Simulation summary

InAlP2 (space group P-4m2) (+1.6% biaxial strain in the (001) plane) was studied in PW91, where its lowest optical phonon at the zone centre (negative if imaginary) equals 102.6 cm⁻¹. CsCdBr3 (space group P63/mmc) (+0.5% uniaxial strain along [0001]) was studied in r²SCAN, where its computed band gap equals 3.4 eV. Experiment gives unstrained CsCdBr3 (P63/mmc) an optical gap of 4.1 eV (experimental value quoted from earlier work). anatase (TiO2) was studied in GFN1-xTB (tight binding), where its volume equals 10 Å³/atom. When it is measured, the volume is 11.37 Å³/atom (298 K, diffraction). Within PET-OMat-S (machine-learned potential), NiPtCoMn (space group Pmmm, #47) is found to have a bulk modulus of 119 GPa. Within r2SCAN+rVV10, Zn3Pd (space group P-6m2, #187) is found to have a density of states within about 0.2 eV of the Fermi level of 0.298 states/eV per atom and a mean Fermi velocity of 8.319 10⁵ m/s. Within GGA-PBE, Ga3Co (space group P42/mnm, #136) (uniaxial strain ∥ [001]: -1.5%) is found to have a volume of 16 Å³/atom. Measurements on unstrained Ga3Co (P42/mnm) find a volume of 15.60 Å³/atom (diffraction). RuWO5 (space group Amm2) was studied in GGA-PBEsol, where its density of states at the Fermi level equals 0.238 states/eV per atom, its shear modulus (Hill average) equals 93.48 GPa and its Young's modulus (Hill average) equals 245.5 GPa. ReWO6 (space group P4/mmm, #123) was studied in GGA-PBEsol, where its density equals 7.122 g/cm³, its mean distance to the nearest neighbour equals 1.886 Å, its lattice constant a equals 3.787 Å, its lattice constant c equals 7.577 Å and its mean distance from the Re site to its 5 nearest neighbours equals 1.886 Å.